DD-PBE0 run on Ba3SeTe2 (space group P-3m1), on the lattice of Pb3SeTe2 finished: computed minimum direct band gap = 1.997 eV
r²SCAN0 run on Hg5SeTe4 (space group Imm2) finished: computed minimum direct band gap = 0.368 eV
DD-PBE0 run on Ba2InO3F (space group P4/nmm), +1% biaxial strain in the (001) plane finished: computed minimum direct band gap = 5.292 eV
r²SCAN run on AlGeP (space group P3m1) finished: computed minimum direct band gap = 1.435 eV
GGA-PBEsol run on KRbNaBiF6 (space group F-43m), lattice fixed to that of KRbNaInF6 finished: computed minimum direct band gap = 4.938 eV
HSE run on Ca6SnO8 (space group Fm-3m) finished: computed minimum direct band gap = 4.917 eV
optB88-vdW run on Mg2BN2Cl (space group C2/c) finished: computed minimum direct band gap = 3.825 eV
r²SCAN run on KNa4CuO2Se (space group P4/mmm), [001] axis strained uniaxially by -3% finished: computed minimum direct band gap = 2.096 eV
r²SCAN run on CsCdCl3 (space group P63/mmc) finished: computed minimum direct band gap = 4.401 eV; vs expt.: CsCdCl3 (hexagonal perovskite, P63/mmc): optical gap = 5.13 eV (nanostructure, diffuse reflectance UV-vis)
r²SCANh run on AgAuS (space group P21/m), +2% biaxial strain parallel to (100), zero out-of-plane strain finished: computed minimum direct band gap = 1.050 eV
HSE run on MgZnSi2Sb3P (space group P1), [001] axis strained uniaxially by -0.8% finished: computed minimum direct band gap = 1.289 eV, elastic strain energy = 0.447 meV per atom, uniaxial stress (tension positive) = -0.679 GPa
vdW-DF-C09 run on Ga3BN2P2 (space group P-4m2) finished: computed minimum direct band gap = 0.268 eV
GGA-PBEsol run on normal spinel MgAl2O4, [111] axis strained uniaxially by -3% finished: computed minimum direct band gap = 5.163 eV
PBE0 run on Rb2BiIO6 (space group Fm-3m), lattice fixed to that of K2BiIO6 finished: computed minimum direct band gap = 4.046 eV
TASK run on wolframite-type ScTaO4 (space group P2/c), [100] axis strained uniaxially by +2% finished: computed minimum direct band gap = 5.156 eV
HSE run on Cu2HgTiSSe3 (space group Cm), applied [001]–[010] shear of +4.5% finished: computed minimum direct band gap = 1.253 eV
r²SCANh run on K2GeBr4 (space group C2/m), lattice fixed to that of K2SnBr4 finished: computed minimum direct band gap = 3.321 eV
HSE12 run on SiGe7 (space group P-4m2) finished: computed minimum direct band gap = 1.318 eV
ωB97X run on GeSi3 (space group P3m1) finished: computed minimum direct band gap = 5.727 eV
HSE run on GaAl2N3 (space group Imm2), biaxial ε_∥ = +1%, (001) plane finished: computed minimum direct band gap = 4.564 eV; vs expt.: GaAl2N3 (alloy, P63mc): band gap = 4.87 eV (film, optical transmittance and reflectance)
HSEsol run on CaAl2B2O7 (space group R32) finished: computed minimum direct band gap = 6.451 eV
PBEsol+D3 run on BaSiF6 (space group R-3m) finished: computed minimum direct band gap = 7.473 eV
r²SCAN run on Sr3LaY3O9 (space group R3) finished: computed minimum direct band gap = 4.112 eV
HSE run on Ca2MgO3 (space group Immm), at 1.5 GPa finished: computed minimum direct band gap = 5.939 eV
HSE run on Au2InGaO4 (space group P-6m2) finished: computed minimum direct band gap = 2.584 eV
DD-RSH-CAM run on CoAg3C6As6 (space group P-31m) finished: computed minimum direct band gap = 2.075 eV
evGW0@r²SCAN run on TlBiS2 (space group R3m) finished: computed minimum direct band gap = 1.296 eV; vs expt.: TlBiS2 (R-3m): band gap = 0.4 eV
optB88-vdW run on Ag3TaSe4 (space group P-43m) finished: computed minimum direct band gap = 2.043 eV
HSE run on BaSc2ZnSe5 (space group I4/mcm) finished: computed minimum direct band gap = 0.772 eV
r²SCAN run on ZnHfN2 (space group R-3m) finished: computed minimum direct band gap = 3.064 eV
r²SCAN run on Ruddlesden-Popper Sr2TiO4 (space group I4/mmm), +1.5% biaxial strain parallel to (110), zero out-of-plane strain finished: computed minimum direct band gap = 2.583 eV
QSGW run on delafossite AgInO2 (space group R-3m) finished: computed minimum direct band gap = 3.415 eV; vs expt.: smallest direct gap = 3.0 eV (3-layer polytype, powder, diffuse reflectance)